Computed values

Formula & Space group & System & Method & Remark & Result & measured \\
\hline
Lu3IrO6 & R-3 & on the lattice of Sc3IrO6 & r2SCAN & - & CBM effective mass 2.50 m_0 & - \\
La2Bi2O4I3Br & I4mm & - & OFR2 & - & calculated E_g^dir 2.146 eV & - \\
selenium hexafluoride & Im-3m & at p = 6 GPa & PET-OMat-S+D3(BJ) (machine-learned potential) & - & single-crystal elastic constant C11 150.6 GPa; single-crystal elastic constant C12 14.26 GPa; single-crystal elastic constant C44 -2.82 GPa & - \\
Sb4SSeTe4 & - & freestanding sheet, uniaxial strain ε_xx = +1%, x ∥ shortest lattice vector & revTPSS & doubtful & E_vac − E_VBM 5.02 eV & - \\
Ga2Al4AsBi5 & P3m1 & - & MACE-MPA-0 (machine-learned potential) & - & volume 31.3 Å3/atom & - \\
BaTi2AlO6 & Cm & -2% uniaxial strain along [001] & HSE06 & - & maximum local spin moment 0.875 μ_B & - \\
Mo2Pd2GeSi & Pmc2_1 & - & PET-OMat-S (machine-learned potential) & - & wavenumber of the lowest-lying optical phonon at the Brillouin zone centre (negative if imaginary) 94.69 cm-1 & - \\
Ba2Cu2BiSb & P-4m2 & - & SevenNet-0 (machine-learned potential) & without LO-TO splitting & maximum zone-center phonon frequency (no LO-TO splitting) 112 cm-1 & - \\
Au9In4 & P-43m & -1.5% biaxial strain in the (001) plane & WC & - & DOS near E_F (about ±0.4 eV) 0.227 states/eV per atom & - \\
Ca3CuN2O & P4/mmm & - & HSE06 & - & wavenumber of the lowest-lying optical phonon at the Brillouin zone centre (negative if imaginary) 136.0 cm-1 & - \\
Cd2SeTe & P-4m2 & uniaxial [100] strain of +1% & PBEsol & - & hole effective mass (harmonic mean over directions) 0.126 m_0; elastic strain energy 0.369 meV per atom; uniaxial normal stress (compression negative) 0.411 GPa & - \\
CdI2-type hafnium diselenide & - & - & GW (G0W0@HSE06) & - & calculated E_g^dir 2.571 eV & smallest direct gap 2.02 eV (1T, reflectivity) \\